DFT results

KBe2ReN4 [P3] by r²SCAN+rVV10 => volume 16.0 Å³/atom
rhombohedral BiF6Rb [R-3] by r2SCAN => volume 16.7 Å³/atom [measured: volume 16.93 Å³/atom (diffraction)]
half-Heusler LuPdSb [F-43m] by r²SCAN+rVV10 => volume 22.4 Å³/atom
MnRuAl [P3m1] by PBE => volume 13.3 Å³/atom
tetragonal Ac2MnNiO6 [P4/mmm] by r²SCAN+U => volume 12.2 Å³/atom
orthorhombic FO2Os [C222_1] by r²SCAN+rVV10 => volume 11.2 Å³/atom
monoclinic Na2O12P4Sr [C2] by HSE06 => volume 15.6 Å³/atom [measured: Na2O12P4Sr (P4/nbm): volume 12.74 Å³/atom (diffraction)]
cubic Mn2PV [Fm-3m] by r2SCAN => volume 10.6 Å³/atom
rhombohedral Li6NP [R-3m] by r²SCAN+rVV10 => volume 11.7 Å³/atom
monoclinic Cd3InO5Rb [P2/m] by r2SCAN => volume 14.1 Å³/atom
SrCuSb [P63/mmc] by r2SCAN => volume 26.1 Å³/atom
double perovskite Ba2NbO6Sc by r²SCANh => volume 13.9 Å³/atom